Computed values

Ga4Se3S in P63mc (+1.2% uniaxial strain along [1-100]) was studied in r2SCAN+D3(BJ), where its hole conductivity effective mass (directional harmonic mean) equals 0.351 m0, its energy difference ΔE with respect to the unstrained lattice equals 0.972 meV/atom and its σ_uniaxial (tensile > 0) equals 1.183 GPa.

Sr2ZrPbO6 in I4/m, tetragonal was studied in DFT (r2SCAN) (remark: doubtful), where its hole conductivity effective mass (directional harmonic mean) equals 1.388 m0.

Within DFT-PBEsol, SrO3 in P-421m is found to have a hole conductivity effective mass (directional harmonic mean) of 1.711 m0, an isotropic shear modulus μ (Hill approximation) of 45.17 GPa, a Hill Young's modulus EH of 114.2 GPa, a C11 of 137.9 GPa and a C12 of 80.22 GPa.

Within SCAN+rVV10, C34H16 in P21/c (-2.25% biaxial strain in the (001) plane) is found to have a hole conductivity effective mass (directional harmonic mean) of 2.764 m0.

Within DFT (r2SCAN), HfSiO4 in Cmmm, orthorhombic ((010) plane strained biaxially by +1.2%) is found to have a hole conductivity effective mass (directional harmonic mean) of 1.647 m0, an energy difference ΔE with respect to the unstrained lattice of 6.946 meV/atom and a ⟨σ∥⟩ (tension positive) of 9.283 GPa.

Within BEEF-vdW, Cu4Zn2SiGeS8 in C2 (+1% uniaxial strain along [010]) is found to have a hole conductivity effective mass (directional harmonic mean) of 0.750 m0.

Within LDA+U, Sr2NiPtO6 in P-3m1 (on the lattice of Ba2NiPtO6) (remark: doubtful) is found to have a hole conductivity effective mass (directional harmonic mean) of 2.140 m0.

CaZnAsI in R-3m, rhombohedral ([1-100], [0001] shear strain component = +3.6%) was studied in rev-vdW-DF2, where its hole conductivity effective mass (directional harmonic mean) equals 0.283 m0, its energy difference ΔE with respect to the unstrained lattice equals 0.736 meV/atom and its shear stress component equals 0.193 GPa.

ordered Sr0.75Ca0.25O3 in C2, monoclinic was studied in GLLB-SC, where its hole conductivity effective mass (directional harmonic mean) equals 2.597 m0.

Within vdW-DF-C09, CsYHgSe3 in Cmcm, orthorhombic (-0.75% [010] uniaxial strain) is found to have a hole conductivity effective mass (directional harmonic mean) of 0.440 m0.

RbBr in R3m, rhombohedral (at the lattice parameters of RbCl) was studied in DFT-PBEsol, where its hole conductivity effective mass (directional harmonic mean) equals 1.111 m0.

Ne in Fm-3m was studied in LDA+SOC (remark: doubtful: the result may owe much to the strain of another method's geometry), where its hole conductivity effective mass (directional harmonic mean) equals 5.368 m0.

Within r2SCAN+D3(BJ), C16H24B2P2 in P-1, triclinic (external pressure of 2 GPa) is found to have a hole conductivity effective mass (directional harmonic mean) of 1.578 m0.

Within DFT (r2SCAN), ordered AlP0.75Sb0.25 in P-4m2, tetragonal (at the lattice parameters of Al4As3Sb) (remark: doubtful) is found to have a hole conductivity effective mass (directional harmonic mean) of 0.372 m0.

Within rVV10, Ag2TeI6 in R-3, rhombohedral is found to have a hole conductivity effective mass (directional harmonic mean) of 0.900 m0, an isotropic shear modulus μ (Hill approximation) of 8.17 GPa, a Hill Young's modulus EH of 21.74 GPa, a C11 of 36.49 GPa and a C12 of 17.47 GPa.

CoAsO4 in Pnc2 was studied in DFT-PBEsol (remark: doubtful: the gap is so narrow that the bands may be inverted), where its hole conductivity effective mass (directional harmonic mean) equals 2.813 m0.

CdAs2 in I4122 was studied in GLLB-SC (remark: doubtful), where its hole conductivity effective mass (directional harmonic mean) equals 0.210 m0. In the lab, CdAs2 (I4122) shows a hole mass of 0.346 m_e (in the basal plane, cyclotron resonance).

Within LAK, FrRb2NbTe4 in I-42m, tetragonal is found to have a hole conductivity effective mass (directional harmonic mean) of 0.912 m0.

InVO4 in Cmcm (+2% biaxial strain in the (001) plane) was studied in DFT-PBEsol (remark: doubtful), where its hole conductivity effective mass (directional harmonic mean) equals 1.957 m0.

Within DFT (r2SCAN), orthorhombic BeSiN2 is found to have a hole conductivity effective mass (directional harmonic mean) of 0.819 m0.

C18H10Cl2 in P-1, triclinic was studied in TASK, where its hole conductivity effective mass (directional harmonic mean) equals 3.955 m0.

Within hybrid DFT (HSE06), ordered Rb0.5K0.5CO in Cmcm, orthorhombic (+3% [010] uniaxial strain) (remark: doubtful) is found to have a hole conductivity effective mass (directional harmonic mean) of 2.800 m0.

Within DFT-PBEsol, YIn5AlN7 in R3m, rhombohedral is found to have a hole conductivity effective mass (directional harmonic mean) of 0.633 m0.

Within vdW-DF3-opt2, BaScSnF in P4/nmm, tetragonal (remark: doubtful) is found to have a hole conductivity effective mass (directional harmonic mean) of 0.734 m0.